First-principles data

Crystal  Symmetry  Case  experimental value  Method  Remark  Result
SrZnC₂N₄  Pnma  -  -  r2SCAN+rVV10  -  formation energy -0.6 eV/atom
KGeB₃  R3̄m  temperature: 300  -  HSE  -  HSE06 BTE lattice thermal conductivity κ_L in the best-conducting direction at room temperature 31.40 W m-1 K-1; κ_L,avg (300 K, isotopically pure, BTE, HSE06) 29.36 W m-1 K-1; four-phonon scattering fraction for heat-carrying phonons at room temperature (BTE, HSE06) 7.3 %; phonon mean-free-path at a normalised accumulated thermal conductivity of 0.5 at room temperature (Peierls–Boltzmann equation, HSE06) 132.2 nm; BTE-calculated a-axis lattice thermal conductivity κ_L at room temperature at the HSE06 level 31.40 W m-1 K-1; lattice thermal conductivity along the b axis at room temperature from the Boltzmann transport equation with HSE06 31.40 W m-1 K-1
Co5Ni7  Cmmm  -  -  r²SCAN  -  formation energy 0.0 eV/atom
barium platinate (BaPtO₃)  P6₃cm  -  -  r²SCAN  -  net magnetization 0.0 μB per atom
Sn₂ZrO₆  P4₂/mnm  -  -  GGA-PBEsol  -  formation energy -2.3 eV/atom
dysprosium indate (DyInO₃)  R3̄  temperature: 300  -  r²SCAN  -  r2SCAN Boltzmann-transport lattice thermal conductivity κ_l along the best-conducting direction at room temperature 9.92 W m-1 K-1; direction-averaged phonon thermal conductivity of the isotopically pure crystal at room temperature from the Boltzmann transport equation with r2SCAN 9.73 W m-1 K-1; relative weight of four-phonon processes in the scattering of heat-conducting phonons at room temperature (r2SCAN Boltzmann transport) 4.0 %; κ-weighted median phonon MFP (r2SCAN, BTE, 300 K) 119.1 nm; phononic thermal conductivity κ_ph parallel to the crystallographic a axis at room temperature from the BTE at the r2SCAN level 9.92 W m-1 K-1; r2SCAN lattice thermal conductivity κ_L in the b direction at room temperature from the phonon Boltzmann equation 9.92 W m-1 K-1
RbTe₂O₆  C2/m  -  -  r2SCAN, of the electrons alone, at long wavelengths  -  refractive index anisotropy (Δn) 0.164; index of refraction 2.086
Zr₂Ge  I4/mcm  -  -  GGA-PBEsol  -  mass density 7.27 g/cm3; decomposition energy (negative if stable) -22 meV/atom; total DOS at the Fermi energy 0.49 per eV per atom
Cd₂CuTlSb₂Se₆  I4̄2m  -  -  r²SCAN  -  volume per atom 29 Å^3/atom
LuMn3B2  P6/mmm  -  -  r²SCAN  -  net magnetization 1.1 μB per atom
Re₂VTa₂  Cmcm  (1 5 1) facet  -  r²SCAN  -  specific surface energy 3.2 J m⁻²
potassium ferrate(V) (K₃FeO₄)  P2₁2₁2₁  temperature: 300  -  Boltzmann equation in r2SCAN+U  -  mean relative phonon linewidth at room temperature (BTE, r2SCAN+U) 19 %
MgLi₃B₆C₆  P3̄1m  -  -  r²SCAN  -  volume per atom 9 Å^3/atom
ZrBe₂GeN₄  I4̄2m  -  -  a fit to the RPA's screening (on r2SCAN's bands)  -  range-separation parameter 1.44 Å⁻¹
GaTi₃Ge₃TaO₁₆  Cmmm  -  -  r²SCAN  -  bulk modulus 239 GPa
GaAlH4S2BrCl5  P1  -  -  HSE  -  computed bandgap energy 5.4 eV
Ca2ScNbO6  P21/c  -  -  HSE  -  computed lowest direct bandgap 4.91 eV; computed band gap in the presence of spin-orbit coupling 4.89 eV
V3Co2PN  P3m1  -  -  r²SCAN  the magnetic order is undecided  net magnetization 0.5 μB per atom
In₆BeAs₄Se₄  F4̄3m  (1 1 0) facet  -  r2SCAN+rVV10  -  specific surface energy 0.7 J m⁻²
gadolinium(III) oxide (Gd₂O₃)  C2/m  -  Gd2O3 (cubic D5_3, Ia-3): density 7.407 g/cm³  r²SCAN  -  mass density 8.34 g/cm3; decomposition energy (negative if stable) 30 meV/atom; cohesive energy per atom 7.00 eV/atom
orthorhombic LaGaO3  Pnma  wavelength: 193, thickness: 2000, diameter: 80, bias: 5, gap: HSE06, bands: semilocal, shift: 0.55  -  HSE06, with r2SCAN's spin-orbit correction and a shift set by hand  with an input set by hand  computed photodiode band gap 6.00 eV
K₂Cs₂O  Cmcm  -  -  r²SCAN  -  bulk modulus 6 GPa
Rh₃Ga₃InAu₇O₁₄  R3  -  -  DD-r2SCANH with spin-orbit coupling  -  computed bandgap energy 1.6 eV
In₄S₃  P4₂/m  -  -  r²SCAN  -  formation energy -0.5 eV/atom
bct Sn  I4/mmm  -  volume 29.51 Å³/atom (diffraction)  r2SCAN+rVV10  -  volume per atom 27 Å^3/atom
CdSiSe₂S  C222₁  -  -  HSE  -  computed lowest direct bandgap 3.25 eV
Zn₁₅Li₂Na₂  R3̄m  (011̄2) facet  -  r²SCAN  -  E_vac − E_F 3.8 eV
TaTiC₂  P4/mmm  -  -  the bands' velocities (r2SCAN, with PBEsol's spin-orbit correction)  -  plasma energy ħω_p calculated with r2SCAN, including any SOC shift 6.35 eV
B2O3  Imm2  -  B2O3 (hexagonal, P3121): formation enthalpy -1273.5 kJ/mol (298 K)  r²SCAN  -  formation energy -2.5 eV/atom
Tc₃W  P4₂/mmc  (2 1 0) facet  -  r²SCAN  -  specific surface energy 3.1 J m⁻²
aluminium antimonate (AlSbO₄)  Cmmm  -  -  r²SCAN  -  Debye velocity v_D 5.25 km/s; highest acoustic velocity v_max over all propagation directions 10.22 km/s; lowest elastic wave velocity along any direction 3.45 km/s; polycrystalline acoustic impedance 48.4 MRayl; minimum lattice thermal conductivity at room temperature (Cahill model) 1.53 W m-1 K-1
GeSiB₂As₄O₁₃  P1  gap: HSE06, wavelength: 589, thickness: 500  -  r²SCAN  -  computed E_P at the smallest direct gap 0.11 eV